compound & space group & case & functional & remark & result & experimental value \\
\hline
Li4Nb2O5 & Cmmm & (001) surface & r2SCAN meta-GGA & - & surface energy 0.93 J m-2 & - \\
ZrGe2O6 & P-31m & - & HSE06 hybrid DFT & - & calculated band gap E$_{g}$ 5.36 eV & - \\
TlIr$_{2}$Sm$_{5}$ & I4/mcm & - & r²SCAN, at 300 K with vibrations & - & r2SCAN volume at room temperature including vibrational effects 27.28 Å^3/atom & - \\
Sb3Te2S2 & C2/m & - & r²SCAN+rVV10 & - & volume per atom 29.6 Å^3/atom & - \\
ReTi$_{3}$ & Immm & - & G0W0@r²SCAN & - & τ$_{e}$ at 2 eV (G₀W₀) 4.88 fs; inelastic mean free path (IMFP) of 2 eV electrons from G₀W₀ 1.6 nm; inelastic mean free path (IMFP) of 5 eV electrons from G₀W₀ 0.5 nm; inelastic lifetime τ of 2 eV holes in the G0W0 approximation 4.1 fs; G0W0 hole inelastic mean free path at 2 eV 1.0 nm & - \\
NdFe2Ge2 & I4/mmm & j: 0.4, double counting: fixed, bands: r2scan, kelvin: 600 & r²SCAN+DMFT at 600 K with J = 0.4 eV and a fixed double counting, paramagnetic, with an assumed rate for phonons & with mostly assumed scattering & paramagnetic-state electrical resistivity at 600 K from dynamical mean-field theory 83 uOhm cm & - \\
calcium magnesium nitride (CaMg$_{2}$N$_{2}$) & P-3m1 & - & Boltzmann equation in the hybrid HSE06 & - & coherence fraction κ$_{C}$/κ$_{L}$ at room temperature (HSE06, BTE) 2.07 %; HSE06 Boltzmann-transport lattice thermal conductivity anisotropy (highest/lowest direction) at room temperature 1.25; phonon thermal conductivity κ$_{ph}$ at room temperature in the direction of poorest heat conduction, calculated with HSE06 13.3 W m-1 K-1; avg. phonon linewidth/frequency (300 K, BTE, HSE06) 1.57 %; direction-averaged lattice thermal conductivity κ$_{lat}$ at room temperature from the HSE06 phonon BTE 15.51 W m-1 K-1 & - \\
NiAg$_{2}$GeO$_{4}$ & P2/m & - & HSE06 hybrid DFT & with a line 98% as strong at 581 cm⁻¹ & frequency ω of the mode with the highest IR intensity at the HSE06 level 369 cm⁻¹ & - \\
chalcopyrite ZGP & I-42d & - & an optimally tuned hybrid (PBE-based) & - & tuned short-range exact-exchange admixture 21.5 %; position variance ⟨r²⟩ − ⟨r⟩² of the tuning Wannier function 3.05 Å² & - \\
P$_{4}$O$_{3}$ & Pnma & - & HSE06+D3 & - & calculated minimum direct band gap 2.94 eV; crystal density 2.35 g/cm3; signed distance to the hull of all other phases (positive above) 323 meV atom⁻¹ & - \\
Mg2Ge3O8 & C2/m & - & r²SCAN, harmonic & - & lowest zone-centre optical mode frequency calculated with r2SCAN (negative if imaginary) 176 cm⁻¹; r2SCAN wavenumber of the highest optical mode at Γ excluding the non-analytical term 770 cm⁻¹; lowest cell-doubling phonon frequency (r2SCAN, negative if imaginary) 35 cm⁻¹; phonon ω$_{min}$ (r2SCAN, negative if imaginary, else 0) 0 cm⁻¹; r²SCAN maximum phonon frequency ω$_{max}$ 794 cm⁻¹; ⟨ω$_{ph}$⟩ (r2SCAN) 427 cm⁻¹ & - \\
Ta$_{2}$FeBa$_{3}$O$_{9}$ & P-3m1 & - & r2SCAN meta-GGA & - & total magnetic moment per atom 0.00 μ_B/atom & - \\
GaCo$_{2}$U & P6$_{3}$/mmc & - & r2SCAN meta-GGA & - & crystal density 11.51 g/cm3; signed distance to the hull of all other phases (positive above) 61 meV atom⁻¹; atomisation energy per atom 4.62 eV/atom; density of states at the Fermi level 1.13 per eV per atom & - \\
ThCuKS$_{3}$ & Cmcm & - & HSE06 hybrid DFT & - & calculated band gap E$_{g}$ 2.99 eV & band gap = 2.95 eV (optical measurement) \\
W$_{2}$CuYO$_{8}$ & P2/c & - & r²SCAN+rVV10 & - & total magnetic moment per atom 0.00 μ_B/atom & - \\
ZnBe2Te3 & Cc & - & a fit to the RPA's screening (on r²SCAN's bands) & - & range-separation parameter of the model dielectric function 1.20 Å⁻¹ & - \\
V$_{2}$TiC & Cmcm & - & phonons alone in r²SCAN, at 300 K & - & conduction-electron mean free path at room temperature calculated with r2SCAN plus any correction for spin-orbit interaction 3.3 nm; phonon-limited electrical resistivity at room temperature 47.23 uOhm cm & - \\
CdGeAsP & I2$_{1}$2$_{1}$2$_{1}$ & - & HSE06 hybrid DFT & - & calculated band gap E$_{g}$ 1.04 eV & - \\
Ag$_{2}$SiS$_{3}$ & P2$_{1}$/c & - & PBEsol, at 300 K with vibrations & - & finite-temperature volume V at room temperature (DFT-PBEsol, vibrations included) 20.89 Å^3/atom & - \\
Fe$_{5}$Mn & Amm2 & (101) face & r2SCAN meta-GGA & - & surface energy 2.35 J m-2 & - \\
BiTe2 & C2/m & - & HSE06, intrinsic part, bands filled at 300 K & - & spin Hall conductivity σ$_{SH}$ from the HSE06 hybrid functional -4 ħ/e S/cm; unconventional spin Hall conductivity (HSE06, spin polarisation along the spin flow) 45 ħ/e S/cm & - \\
MnSmSi$_{2}$ & Cmcm & - & r2SCAN meta-GGA & 4f moments left out & total magnetic moment per atom 0.00 μ_B/atom & net moment = 0.475 μB/atom (extrapolated to infinite field, at 4.2 K, by magnetic measurements, on a polycrystal) \\
ZnBaB$_{2}$O$_{5}$ & C2 & - & r2SCAN meta-GGA & - & volume per atom 13.2 Å^3/atom & - \\
LaCa$_{2}$KF$_{8}$ & I4/mmm & - & r2SCAN meta-GGA & - & shear modulus of elasticity 34 GPa; Young's modulus 88 GPa & - \\
In3SnI5 & P212121 & (100) surface & r²SCAN+rVV10 & - & surface energy 0.23 J m-2 & - \\
Y$_{2}$CaGe$_{4}$O$_{12}$ & Cmme & - & HSE06 hybrid DFT & - & calculated band gap E$_{g}$ 5.23 eV & - \\
Ni$_{3}$Ca$_{4}$C$_{5}$ & C2/m & - & r²SCAN, from the optical spectrum & - & free-carrier plasma frequency ω$_{p}$ 1.65 eV & - \\
CdGaPS & R3m & - & r²SCAN+rVV10 & - & bulk elastic modulus 75 GPa & - \\
Ga$_{4}$GeSb$_{2}$Se & I-42m & - & HSE06 hybrid DFT & - & κ$_{ph}$(300 K) along a from HSE06 Boltzmann transport calculations 8.59 W m-1 K-1; κ$_{L}$ along b at room temperature (BTE, HSE06) 8.59 W m-1 K-1; lattice thermal cond. κ$_{latt}$ ∥ c (T = 300 K, HSE06, Boltzmann eq.) 7.47 W m-1 K-1; thermal-conductivity-weighted median phonon mean free path at room temperature from HSE06 BTE calculations 84.2 nm; directionally averaged lattice thermal conductivity κ$_{L}$ of the isotopically pure crystal at room temperature from the HSE06 phonon BTE 8.34 W m-1 K-1; 4ph share of the total scattering rate of heat-carrying phonons at room temperature (HSE06 phonon BTE) 9.4 % & - \\
ZrNbC2 & I41/amd & - & r2SCAN meta-GGA & - & hyperbolic window width ΔE 0.00 eV; chroma C* 9; CIELAB lightness 62; redness (a*) 0.00; CIE b* -9; lowest of the three principal plasma energies 4.20 eV & - \\
HfNa$_{2}$Si$_{2}$O$_{7}$ & P-1 & - & r2SCAN meta-GGA & - & total magnetic moment per atom 0.00 μ_B/atom & - \\
InTiAu$_{2}$ & Fm-3m & - & DFT (PBEsol) & - & total magnetic moment per atom 0.00 μ_B/atom & - \\